First-principles data

Compound	Space group	System	Theory	Remark	Result	lab value
TiNbSi4	#38	+3% uniaxial deformation along [001], cell otherwise fixed	DFT (PBEsol)	-	density of states within about 0.2 eV of the Fermi level 0.449 states/eV per atom; energy relative to the unstrained cell 7.825 meV/atom; uniaxial stress, positive in tension 5.755 GPa	-
FeCo2Sn3	#65	-	DFT (PBEsol)	-	lattice constant a 5.256 Å; lattice constant b 8.959 Å; lattice constant c 4.236 Å; density 8.823 g/cm³; mean distance to the nearest neighbour 2.597 Å	-
PtPdSi2	#26	-	DFT (PBE)	-	density of states within about 0.2 eV of the Fermi level 0.276 states/eV per atom	-
SrBaZr2O6	Pmm2	-	SevenNet-l3i5 (machine-learned potential)	without LO-TO splitting	top optical phonon 720 cm⁻¹	-
ordered Si0.5Ge0.5	#44	-	PET-OMat-S (machine-learned potential)	-	energy of formation 0.02 eV per atom	-
Hf5N5O2	#12	-1.5% uniaxial deformation along [010], cell otherwise fixed	r2SCAN meta-GGA	-	mean distance to the nearest neighbour 2.150 Å; shortest distance from Hf to its first shell of neighbours 2.100 Å; longest distance from Hf to its first shell of neighbours 2.392 Å	-
YGaN2	#123	-	r2SCAN meta-GGA	-	shear modulus (Hill average) 113.9 GPa; Young's modulus (Hill average) 279.4 GPa; elastic constant C11 336.1 GPa; elastic constant C12 63.45 GPa; elastic constant C13 105.0 GPa; elastic constant C33 311.8 GPa	-
ScAlN2	P3m1	+1.2% uniaxial strain along [11-20]	DFT (PBE)	-	lattice constant a 3.343 Å; lattice constant c 5.179 Å; density 3.287 g/cm³; mean distance to the nearest neighbour 1.952 Å; shortest distance from Sc to its first shell of neighbours 2.035 Å; longest distance from Sc to its first shell of neighbours 2.167 Å	-
ordered ZnS0.8Se0.2	#160	-	LAK	doubtful: it includes the strain energy of another functional's geometry	energy of formation -1.05 eV per atom	-
CaSnO2	#99	-	PBE+D3(BJ)	-	density 4.624 g/cm³; mean distance to the nearest neighbour 2.216 Å; lattice constant a 3.982 Å; mean distance from the Ca site to its 4 nearest neighbours 2.271 Å	-
Li2PdAl	#216	-	r2SCAN meta-GGA	-	volume 14.0 Å³ per atom	volume 13.72 Å³/atom (diffraction)
MgZnSSe	#156	-	PBE+D3(BJ)	-	volume 23.0 Å³ per atom	-
C15 TiCo2	#227	-	DFT (PBE)	-	largest spin moment on one atom 0.706 μB	-
V2O5	C2/m	-	PET-OMAD-S+D3(BJ) (machine-learned potential)	-	volume 11.1 Å³ per atom	volume 12.42 Å³/atom (diffraction)
CuPt-ordered Ga0.5Al0.5As	#160	-	DFT (PBEsol)	-	volume 22.8 Å³ per atom	-
TiSiO4	#5	under an applied pressure of 12 GPa	RPBE	-	calculated smallest direct gap 3.827 eV	-
Ni3Sn2Bi2	#8	-	SevenNet-0 (machine-learned potential)	-	volume 19.8 Å³ per atom	-
ZrHf3Si4	Pm	at 2 GPa	DFT-LDA	-	density of states within about 0.2 eV of the Fermi level 0.231 states/eV per atom	-
ordered Sn0.25Si0.75	#115	-	DFT (PBE)	-	lowest optical phonon at the zone centre (negative if imaginary) 97.54 cm⁻¹	-
Cd4Se3Te	P3m1	+1.5% uniaxial strain along [0001]	DFT (PBEsol)	without LO-TO splitting	top optical phonon 190 cm⁻¹	-
α-Si3N4	-	+0.5% (0001) biaxial strain	DFT (PBEsol)	-	lattice constant a 7.813 Å; lattice constant c 5.619 Å; density 3.137 g/cm³; mean distance to the nearest neighbour 1.735 Å; shortest distance from N to its first shell of neighbours 1.729 Å; longest distance from N to its first shell of neighbours 1.756 Å	unstrained Si3N4 (α, P31c): a = 7.748 Å (X-ray diffraction), density 3.2 g/cm³ (ceramic, hot pressed)
tetragonal GeO2	-	+1.5% (001) biaxial strain	DFT (PBE)	-	volume 10.0 Å³ per atom	unstrained GeO2 (P42/mnm): volume 9.21 Å³/atom (diffraction)
CdSnSeTe	#123	-	DFT (PBE)	-	density 6.486 g/cm³; mean distance to the nearest neighbour 3.011 Å; lattice constant a 4.258 Å; lattice constant c 6.180 Å; mean distance from the Cd site to its 6 nearest neighbours 3.037 Å	-
PbCdS2	#156	-	rSCAN	-	volume 29.9 Å³ per atom	-
KLaHf2O6	#25	-	DFT (PBEsol)	-	lattice constant a 4.064 Å; lattice constant b 8.219 Å; lattice constant c 4.083 Å; density 7.681 g/cm³; mean distance to the nearest neighbour 2.173 Å	-
HfZrO4	Cmmm	at 8 GPa	DFT-LDA	-	calculated smallest direct gap 3.779 eV	-
B3P2As	#119	uniaxial [100] strain of -0.5%	r2SCAN+D3(BJ)	-	calculated band gap 1.22 eV	-
Al6P5As	#156	-	DFT (PBEsol)	doubtful: the result may have an error that comes from the set-up or the analysis	mean electron mass 0.32 electron masses	-
Pb2HfTiO6	#225	+2.4% uniaxial deformation along [110], cell otherwise fixed	r2SCAN meta-GGA	doubtful	hole mass (harmonic mean over directions) 0.485 m_e; energy relative to the unstrained cell 5.636 meV/atom	-
InAlAsSb	#25	-	MACE-MPA-0 (machine-learned potential)	-	bulk modulus 52 GPa	-
WMo	Cmmm	+2% biaxial strain in the (100) plane, other dimensions held	DFT (PBEsol)	-	mean distance to the nearest neighbour 2.757 Å; shortest distance from W to its first shell of neighbours 2.757 Å; longest distance from W to its first shell of neighbours 2.762 Å	-
B5AlP4As2	#8	-	MACE-MPA-0 (machine-learned potential)	-	elastic Debye temperature 581.9 K	-